Simulation summary

| crystal | symmetry | functional | remark | result | lab value |
|---|---|---|---|---|---|
| tetragonal barium hafnium zirconium oxide Ba3HfZr2O9 | #123 | DFT (PBE) | - | mass density 6.732 g/cm3; average nearest-neighbor distance 2.283 Å; a-axis lattice constant 4.224 Å; unit-cell parameter c 12.68 Å; ⟨dNN⟩ (Zr site, 6-fold coordination) 2.115 Å | - |
| tetragonal PbTiO3 | P4mm | DFT (PBEsol) | doubtful: it relaxed to a cell whose proportions differ from the given one's by over 8% | volume per atom 13 Å3/atom | volume 12.63 Å³/atom (diffraction) |
| orthorhombic InB5N3P3 | #38 | PBE+D3(BJ) | - | volume per atom 13 Å3/atom | - |
| monoclinic intermetallic V3Mn3Sn2 | #6 | DFT-LDA | doubtful | net magnetization 0.5 μ_B/atom | - |